First-principles data

* Al2BP2As (P3m1, No. 156), +0.5% (0001) biaxial strain: PBEsol average volume per atom 18 A^3/atom
* Y2Si3 (Imm2, No. 44): LDA average volume per atom 20 A^3/atom
* Ga3InPAs3 (R3m, No. 160), uniaxial strain ∥ [1-100]: +1%: PBEsol average volume per atom 23 A^3/atom
* Hg5Se2Te3 (R3m, No. 160), uniaxial strain ∥ [1-100]: -0.75%: Stillinger-Weber (force field) average volume per atom 31 A^3/atom
* Ga4PAsSb2 (R3m, No. 160), 3 GPa: HSE06 average volume per atom 24 A^3/atom
* ZrSr2O3F2 (P4/nmm, No. 129): r2SCAN average volume per atom 16 A^3/atom
* Cd3ZnMg2Se4Te2 (Cm, No. 8): HISS average volume per atom 29 A^3/atom
* FeScB2O6 (R-3, No. 148): r2SCAN (remark: not the ground state) average volume per atom 10 A^3/atom
* HfSn3O8 (Cmmm, No. 65): PET-OMAD-S (machine-learned potential) average volume per atom 12 A^3/atom
* MoTi2Zn (P4/mmm, No. 123): WC average volume per atom 15 A^3/atom
* Al3InP2As2 (R3m, No. 160): GFN1-xTB (tight binding) average volume per atom 23 A^3/atom
* NiMg (P4/mmm, No. 123): LDA average volume per atom 13 A^3/atom
* Cu3Sr2O5 (Cmmm, No. 65): PBEsol average volume per atom 13 A^3/atom
* ZrSSe (P3m1, No. 156), +1% (0001) biaxial strain: PET-MAD-S 1.6+D3(BJ) (machine-learned potential) average volume per atom 24 A^3/atom
* MoTi3C2N2 (P4mm, No. 99): SCAN average volume per atom 10 A^3/atom
* Ga2Ag2La (I4/mmm, No. 139): PET-MAD-S 1.6 (machine-learned potential) average volume per atom 21 A^3/atom
* AgYTe2 (Pmm2, No. 25): r2SCAN average volume per atom 29 A^3/atom
* α-quartz germania, -1.5% (0001) biaxial strain: HSE06 average volume per atom 14 A^3/atom [observed: unstrained GeO2 (P3221): volume = 13.53 Å³/atom (diffraction)]
* CaSc2Ru (P4/mmm): r2SCAN average volume per atom 24 A^3/atom
* Al2Se3 (R-3c): r2SCAN average volume per atom 21 A^3/atom [observed: Al2Se3 (Cc): volume = 24.63 Å³/atom (diffraction)]
* SrAs2 (P21/m): r2SCAN average volume per atom 26 A^3/atom
* BeGeSb2 (I-42d, No. 122): PET-OMat-S (machine-learned potential) average volume per atom 26 A^3/atom
* lutetium niobate (P2/c, No. 13): PBEsol average volume per atom 12 A^3/atom
* WNiF6 (R-3, No. 148): r2SCAN average volume per atom 13 A^3/atom
* Ca2MgNi2 (Immm): PBEsol average volume per atom 20 A^3/atom
* Cd3ZnS2Se2 (Cm, No. 8): PET-OMat-S (machine-learned potential) average volume per atom 26 A^3/atom
* ZnMg5Te6 (P-31m, No. 162), uniaxial strain ∥ [0001]: -2%: SG4 average volume per atom 25 A^3/atom
* rhombohedral lanthanum ferrite (R-3c, No. 167), uniaxial strain ∥ [0001]: -2%: PBEsol (remark: doubtful) average volume per atom 11 A^3/atom [observed: unstrained LaFeO3 (Pnma): volume = 12.14 Å³/atom (275 K, diffraction)]
* Mg3HgS2SeTe (Cm): PBEsol average volume per atom 27 A^3/atom
* Au2TiHf (P4mm, No. 99): LDA average volume per atom 17 A^3/atom
* geikielite (magnesium titanate) (R-3, No. 148), uniaxial strain ∥ [1-100]: -2.4%: HSE06 average volume per atom 10 A^3/atom [observed: unstrained MgTiO3 (R-3): volume = 10.25 Å³/atom (diffraction)]
* SnAgBa (P6_3/mmc, No. 194): optB86b-vdW average volume per atom 32 A^3/atom